Computed values

## Au3 Ge1 Sr2 [#166], -1.5% biaxial strain parallel to (0001)
DFT-r2SCAN results
V/N: 22 Å³ per atom

## beta-Al2TiO5 [Cmcm], -2% uniaxial strain along [001]
PET-OMAD-S+D3(BJ) (machine-learned potential) results
V/N: 10 Å³ per atom

## Cd1 Ge1 Se4 Zn1 [#82]
DFT-r2SCAN results
V/N: 26 Å³ per atom

## rock-salt TiN [Fm-3m], +1.5% biaxial strain in the (001) plane
DFT (LDA) results
V/N: 9 Å³ per atom
experimental value: unstrained TiN (Fm-3m): volume 9.49 Å³/atom (diffraction)